Q: What does PBE+U give for strontium rhodium iron oxide (Sr3RhFeO6) in R-3c?
A: The largest spin moment on one atom is 4.210 μB.

Task: estimate the PBE result for barium iron tantalum oxide (Ba2FeTaO6) in Fm-3m.
Answer: largest spin moment on one atom 3.998 μB

Task: estimate the HSE06 result for CrPS4 in C2/m.
Answer: largest spin moment on one atom 2.817 μB
Measurements on CrPS4 (C2/m) find an ordered moment of 2.8 μB (for Cr, 3 K, neutron powder diffraction).

Q: What does revPBE give for manganese sulfide (MnS) in Cmc2_1 (uniaxial strain ε = +1% along [001])?
A: The largest spin moment on one atom is 3.851 μB.
Measurements on unstrained MnS (Fm-3m) find an ordered moment of 4.54 μB (for Mn, at 4.2 K, by neutron diffraction).

Q: What does PBE+U give for Y3FeO6 in Cmc21?
A: The largest spin moment on one atom is 4.170 μB.

Q: What does r2SCAN give for rubidium iron chromium fluoride (RbFeCrF6) in Imma?
A: The largest spin moment on one atom is 3.730 μB.

Q: What does LDA give for nickel aluminum germanide (Ni9Al2Ge) in P4/mmm?
A: The largest spin moment on one atom is 0.171 μB.

Q: What does PBE+U give for Lu2Mn2O7 in Fd-3m?
A: The largest spin moment on one atom is 3.170 μB.

Task: estimate the revPBE result for magnesium nickel oxide (MgNiO2) in P3m1.
Answer: largest spin moment on one atom 1.611 μB

Q: What does HSEsol give for Cu2NiTe3 in P-6m2?
A: The largest spin moment on one atom is 0.896 μB.

Task: estimate the PBE+U result for strontium manganese oxide (SrMn2O4) in Pnma.
Answer: largest spin moment on one atom 4.020 μB

Q: What does PBE+U give for manganese indium oxide (Mn6InO8) in R-3m?
A: The largest spin moment on one atom is 4.440 μB.

Task: estimate the PBE result for iron gallium oxide (Fe3GaO6) in R3.
Answer: largest spin moment on one atom 3.780 μB

Q: What does HSE06 give for manganese iron fluoride (MnFeF4) in Cmmm?
A: The largest spin moment on one atom is 4.223 μB.

Q: What does PBEsol give for cadmium manganese sulfide (CdMnS2) in Cm?
A: The largest spin moment on one atom is 3.902 μB.

Q: What does r2SCAN give for cobalt bismuth vanadium oxide (CoBiVO5) in P-1?
A: The largest spin moment on one atom is 2.680 μB.

Task: estimate the rSCAN result for barium manganese molybdenum oxide (Ba2MnMoO6) in Fm-3m.
Answer: largest spin moment on one atom 3.930 μB
Measurements on it find an ordered moment of 3.87 μB (for Mn, 1.5 K, neutron powder diffraction).

Q: What does PBE give for copper gallium fluoride (CuGaF4) in R-3m?
A: The largest spin moment on one atom is 0.107 μB.

Q: What does r2SCAN give for cesium cobalt zinc fluoride (Cs4Co3ZnF12) in C2?
A: The largest spin moment on one atom is 2.760 μB.

Task: estimate the PBE+U result for manganese gold silver oxide (Mn4Au3AgO12) in Im-3.
Answer: largest spin moment on one atom 3.900 μB

Q: What does PBEsol give for hercynite (FeAl2O4) (ε_biax = +2.25% in the (001) plane)?
A: The largest spin moment on one atom is 3.465 μB and the mean in-plane stress, positive in tension is 4.974 GPa.

Task: estimate the WC result for a sheet of CeTe3 (+2% biaxial strain in its plane).
Answer: largest spin moment on one atom 0.651 μB

Q: What does PBE give for NiAs-type MnSe (ε_biax = +2% in the (0001) plane)?
A: The largest spin moment on one atom is 3.975 μB, the energy relative to the unstrained cell is 4.394 meV/atom and the mean in-plane stress, positive in tension is 2.119 GPa.

Task: estimate the PBE result for chromium titanium nitride (Cr3TiN) in R-3m.
Answer: largest spin moment on one atom 0.867 μB

Q: What does PBE+U give for rubidium bismuth manganese oxide (Rb2Bi2Mn2O7) in P-3m1?
A: The largest spin moment on one atom is 3.990 μB.

Task: estimate the PBE result for manganese yttrium niobium oxide (Mn2YNbO6) in Cc.
Answer: largest spin moment on one atom 4.401 μB

Q: What does PBE+U give for Mn2SiO5 in Cmc2_1?
A: The largest spin moment on one atom is 4.010 μB.

Q: What does PBE+U give for NaMn3O6F in R-3?
A: The largest spin moment on one atom is 3.330 μB.

Task: estimate the HSE06 result for a sheet of NiCl2 (+2.4% biaxial strain in its plane).
Answer: largest spin moment on one atom 1.599 μB

Task: estimate the PBEsol result for intermetallic GdYPt2Bi2 in R3m.
Answer: largest spin moment on one atom 6.815 μB

Q: What does PBE give for BaFe2P2O8 in P-1?
A: The largest spin moment on one atom is 3.578 μB.
As measured, BaFe2P2O8 (R-3) has an ordered moment of 5 μB (for Fe, powder neutron diffraction).

Q: What does LDA give for MnGe3S2Se2 in Imm2 (ε_biax = +3% in the (001) plane)?
A: The largest spin moment on one atom is 4.734 μB.